Simulation summary

Task: estimate the HSE06 result for ordered Hf0.5Ti0.5S2 (P-3m1).
Answer: calculated band gap 1.2 eV

Q: What does r²SCAN give for HfCuKS3 (Cmcm)?
A: The ε_s is 27.

Task: estimate the r²SCAN result for RbSb2PO12S2 (P-1).
Answer: formation energy from the elements -1.8 eV/atom

Experimentally, HgIBr (alloy, Cmc21) has a band gap of 2.7 eV (approximate absorption edge from UV-vis diffuse reflectance).
Task: estimate the HSE06 result for HgIBr (Cmc21).
Answer: calculated band gap 3.0 eV